First-principles data

ordered PtGe0.25Si0.75 (Pm); PET-OMat-S (machine-learned potential); formation energy -0.61 eV/atom
VSnS4 (Cmmm); PBEsol; density of states within about 0.2 eV of the Fermi level 0.394 states/eV per atom; spin polarisation near the Fermi level 64.11 %; largest spin moment on one atom 1.099 μB
barium oxide (BaO) (P4/nmm); PBE+D3(BJ) (remark: doubtful); hole mass (harmonic mean over directions) 1.608 m_e
rhombohedral germanium telluride, +1.6% biaxial strain in the (11-20) plane; PBEsol; volume 26.9 Å³/atom [observed: unstrained GeTe (Fm-3m): volume = 27.27 Å³/atom (diffraction)]
Sn2ZnO3 (Cmm2); SevenNet-l3i5+D3(BJ) (machine-learned potential); formation energy -1.23 eV/atom
Zn2HfGeO6 (R3); MACE-MPA-0 (machine-learned potential); lowest optical phonon at the zone centre (negative if imaginary) 48.26 cm⁻¹
ScIn2GaO6 (R3), +2% uniaxial strain along [1-100]; PBEsol; lattice constant c 14.12 Å; density 6.259 g/cm³; mean distance to the nearest neighbour 2.030 Å; shortest distance from Sc to its first shell of neighbours 2.041 Å; longest distance from Sc to its first shell of neighbours 2.204 Å; mean transverse strain -0.713 %
Zr2CN (P-3m1); LAK (remark: doubtful: it includes the strain energy of another functional's geometry); formation energy -1.42 eV/atom
HfNb3S8 (P2/m); r2SCAN; density of states within about 0.4 eV of the Fermi level 0.432 states/eV per atom
GeSc2Se2Te2 (Imm2); PBE (remark: doubtful); hole mass (harmonic mean over directions) 0.285 m_e
MgZnSnO4 (Imma), +2.4% biaxial strain in the (001) plane; PBEsol; lattice constant a 6.228 Å; lattice constant b 6.256 Å; lattice constant c 8.306 Å; density 5.591 g/cm³; mean distance to the nearest neighbour 2.011 Å; shortest distance from Zn to its first shell of neighbours 2.075 Å
AuInO2 (R-3m), -2% uniaxial strain along [11-20]; SCAN; density of states within about 0.2 eV of the Fermi level 0.102 states/eV per atom
ψ-Au3In2, -2.4% biaxial strain in the (0001) plane; PET-MAD-S 1.6 (machine-learned potential); energy relative to the unstrained cell 8.963 meV/atom; mean in-plane stress, positive in tension -2.704 GPa
insoluble anhydrite (calcium sulfate), -2.4% biaxial strain in the (001) plane, other dimensions held; r2SCAN; electron effective mass 0.53 m_e
InSbO2S2 (Cmmm); PBEsol+D3(BJ); theoretical band gap 0.00 eV
Pb2ZrSnO6 (P4/mmm), at 9 GPa; PET-OMat-S (machine-learned potential); volume 13.6 Å³/atom
Au2BiSbS4 (Cc); PBE; lattice constant a 18.83 Å; lattice constant b 4.214 Å; lattice constant c 14.26 Å; density 5.209 g/cm³; mean distance to the nearest neighbour 2.395 Å; β of the conventional cell 106.0 °
titanium dioxide (TiO2) (Fd-3m); PBE (remark: doubtful); hole mass (harmonic mean over directions) 1.309 m_e [observed: TiO2 (anatase, I41/amd): hole mass = 0.8 m_e (298 K)]
BaCaZr2O6 (Pmm2); MACE-MPA-0 (machine-learned potential); lowest optical phonon at the zone centre (negative if imaginary) -126.8 cm⁻¹
MnFeNiO4 (Imma); PBEsol; volume 9.8 Å³/atom
In5Sn (R32); PW91; volume 27.7 Å³/atom
T2-V5B2Si, +1.2% uniaxial strain along [100]; r2SCAN; volume 11.2 Å³/atom [observed: unstrained V5B2Si (I4/mcm): volume = 11.38 Å³/atom (diffraction)]
CuAl2-type Zr2Ni, -4.5% uniaxial strain along [100]; PBE; density of states within about 0.2 eV of the Fermi level 1.066 states/eV per atom; energy relative to the unstrained cell 7.858 meV/atom; uniaxial stress, positive in tension -2.957 GPa
ordered Mo0.75W0.25S2 (Imm2); PET-OMAD-S+D3(BJ) (machine-learned potential); bulk modulus 82 GPa